Crystal, Symmetry, observed, Method, Computed band gap [eV]
orthorhombic ordered In0.5Al0.5Te, "Pmn21, orthorhombic", -, HSE06 hybrid DFT, 1.4
tetragonal Na5CuO2Te, "P4/mmm, tetragonal", -, HSE06 hybrid DFT, 2.7
LiSeH, Cc, -, r²SCAN+rVV10, 3.2
orthorhombic ordered K0.5Na0.5Cl, "Imma, orthorhombic", -, r2SCAN meta-GGA, 5.6
PbGe2S4, Ama2, -, r²SCAN+rVV10, 1.6
tetragonal Li2TlBi3F16, "P-4, tetragonal", -, G0W0 with spin-orbit coupling, 4.6
orthorhombic CsCu2Br3, "Cmcm, orthorhombic", "optical gap 3.89 eV (powder, photoluminescence excitation peak at room temperature)", r²SCAN+rVV10, 1.9
cubic AcBiF6, "Pm-3, cubic", -, HSE06 hybrid DFT, 5.8
hexagonal Rb2Te (rubidium telluride), "P63/mmc, hexagonal", Rb2Te (phase not stated): band gap 3.3 eV, HSE06 hybrid DFT, 2.2
rhombohedral MoB3 (molybdenum triboride), "R-3m, rhombohedral", -, r2SCAN meta-GGA, 0.0
BaSb2Xe5F22, Fmmm, -, an optimally tuned hybrid with spin-orbit coupling, 8.2
tetragonal ordered Ba0.5Sr0.5Hf0.5Zr0.5O3, "P4mm, tetragonal", -, HSE06 hybrid DFT, 4.9